Within DFT (r2SCAN), SiTa6W (space group #200) is found to have a volume of 17 Å³ per atom.

SiTiV (space group #129) was studied in SevenNet-0 (machine-learned potential), where its volume equals 15 Å³ per atom.

NbAu2 (space group P6/mmm) (-3% biaxial strain in the (11-20) plane) was studied in PET-MAD-S 1.6 (machine-learned potential), where its volume equals 17 Å³ per atom. As measured, unstrained NbAu2 (P6/mmm) has a volume of 16.69 Å³/atom (diffraction).

Within SevenNet-l3i5 (machine-learned potential), AsCaGaO (space group #186) is found to have a volume of 19 Å³ per atom.

YCu2AlGa (space group I4mm) was studied in SevenNet-l3i5 (machine-learned potential), where its volume equals 17 Å³ per atom.

Within CHGNet 0.3.0 (machine-learned potential), Mg3MnN2O (space group #123) is found to have a volume of 11 Å³ per atom.

Within DFT (LDA), CBrN (space group Imm2) is found to have a volume of 21 Å³ per atom.

CoNi2PtSi4 (space group #107) (-1.2% biaxial strain in the (001) plane) was studied in r²SCAN+rVV10+SOC, where its volume equals 12 Å³ per atom.

Al3NiRh (space group #156) was studied in hybrid DFT (HSE06), where its volume equals 14 Å³ per atom.

Within DFT (PBEsol), Al8Fe6IrNi (space group #139) is found to have a volume of 12 Å³ per atom.

Within DFT (PBEsol), Al3Pt (space group #194) is found to have a volume of 16 Å³ per atom.

Ni7PdSi8 (space group #8) (+1% biaxial strain in the (010) plane) was studied in DFT (PBEsol), where its volume equals 12 Å³ per atom.